{"formula": "C10H12N2O8Te2", "sg": "P-1", "xc": "r2SCAN0", "calculated Eg [eV]": 5.4}
{"formula": "CoTi", "sg": "#62", "xc": "r²SCAN", "E_f [eV per atom]": -0.2, "measured": "CoTi (Pm-3m): formation enthalpy = -82.6 kJ/mol (298 K, direct synthesis calorimetry)"}